Benchmark for TmOCl (R-3m)

Formation energy: expt.: -990 kJ/mol, or -3.42 eV/atom (formation enthalpy, powder, average of published experimental values); -994.6 kJ/mol, or -3.436 eV/atom (formation enthalpy, powder, 298 K, oxide melt drop solution calorimetry) | calculated: vdW-DF3-opt2 -3.384 eV/atom; r²SCAN+rVV10 -3.588 eV/atom; r²SCAN+D4 -3.568 eV/atom; vdW-DF-cx -3.325 eV/atom